DFT results

Ta4Nb2O15 in #8 | r2SCAN | cell volume per atom: 13 Å³ per atom
Ni3Cl5Br in #8, 2D form, 2 layers | rev-vdW-DF2 | energy of cleavage: 0.2 J/m2
LaSi2TaO8 (100) surface in #119, 3.4 Å film | PBEsol | specific surface energy: 0.9 J/m2
SnGe2O6 in C2 | MACE-MPA-0 (machine-learned potential) | arithmetic mean of the Voigt and Reuss shear moduli: 16.67 GPa | Hill Young's modulus E_H: 41.20 GPa | isotropic Poisson ratio (VRH): 0.236 | longitudinal sound speed in the polycrystalline material: 3.377 km s⁻¹ | polycrystalline transverse sound velocity: 1.986 km s⁻¹ | elastic-constant Debye temperature T_D: 261.7 K
ThRhAl in P-62m | r2SCAN+rVV10 (remark: doubtful: it includes the strain energy of another functional's geometry) | formation energy from the elements: -0.9 eV atom⁻¹
La3Al3N2O6 in #8, V_Al^{0} defect (4-fold site), 28-atom cell, from the pure elements | MACE-MPA-0 (machine-learned potential) | defect formation enthalpy ΔH_f: 6.5 eV
Ge in #206 | Tersoff (force field) | cell volume per atom: 21 Å³ per atom [lab value: Ge (Fd-3m): volume = 22.64 Å³/atom (298 K, diffraction)]
TaWMo2N4 in #10, V_Mo^{0} defect (site 1 of 2), 32-atom cell | r2SCAN | mean outward relaxation of the nearest neighbours around the defect: -0.004 Å | maximum host-atom displacement Δr_max: 0.108 Å
NiCu4, (001) film, about 11 Å thick ({311} on the underlying cubic axes), with Fe for the outermost Cu | WC | work function: 4.1 eV
HfReSi in P-62m | r2SCAN | length of lattice vector a: 6.932 Å | c: 3.380 Å | mass per unit volume: 13.91 g/cm³ | mean distance to the closest neighbouring atom: 2.573 Å | closest atom–atom distance: 2.451 Å [lab value: a = 6.924, c = 3.389 Å (X-ray powder diffraction)]
MnFe2Pd2Ni7 in #6 | SevenNet-l3i5 (machine-learned potential) | formation energy from the elements: -0.1 eV atom⁻¹
Hg3Zn2Se2Te3 (11-20) surface in #160, 4.5 Å film | MACE-MPA-0 (machine-learned potential) | specific surface energy: 0.1 J/m2
ScInGeSiO7 in #1 | PBEsol | hole effective mass m_h* harmonically averaged over directions: 2.012 mₑ | ΔE_mix vs. Cm In2GeSiO7 and Cm Sc2GeSiO7: 2.442 meV/atom
GeAsSe, sheet | vdW-DF-cx | electron affinity χ: 3.7 eV
TaVN2 in #25 | PBE | density of states N(E) averaged over approximately E_F ± 0.4 eV: 0.145 states/eV per atom
In3Al3N4P2 in #156, V_In^{0} defect (site 2 of 3), 36-atom cell | rSCAN | density of states N(E) averaged over approximately E_F ± 0.4 eV: 0.108 states/eV per atom
Li2VAlO4 in Pmmn, (100) surface, 6.0 Å film | r2SCAN+D3(BJ) | max. atomic spin moment m_s: 1.441 Bohr magnetons
InBNSb in P3m1 | TPSS | density of states N(E) averaged over approximately E_F ± 0.4 eV: 0.148 states/eV per atom
orthorhombic NiGe in #62 | PBE | length of lattice vector a: 5.400 Å | unit-cell parameter b: 3.481 Å | c: 5.846 Å | mass per unit volume: 7.938 g/cm³ | mean distance to the closest neighbouring atom: 2.355 Å | closest atom–atom distance: 2.355 Å [lab value: a = 5.381, b = 3.428, c = 5.811 Å (on the paper's own axes)]
ZnSiP2 in R3m, (11-20) surface, 3.8 Å film | PBEsol | calculated min. direct gap: 1.544 eV [lab value: bulk ZnSiP2 (I-42d): smallest direct gap = 3.03 eV (80 K, thermoreflection)]
TaNb2N3 in Cm, Mo substituting for Nb (site 1 of 4), 1 in 12 | PBE | length of lattice vector a: 10.70 Å | unit-cell parameter b: 2.911 Å | c: 8.726 Å | avg. dopant–NN distance (6 neighbors): 2.231 Å | volumetric strain based on volume per atom: -0.410 %
Hf4N3 (100) surface in #139, 9.1 Å film | PBEsol | density of states N(E) averaged over approximately E_F ± 0.2 eV: 0.586 states/eV per atom
VWGe2Si2 in #123 | PBEsol | cell volume per atom: 14 Å³ per atom
NbO in #221 | PBE | density of states N(E) averaged over approximately E_F ± 0.2 eV: 0.378 states/eV per atom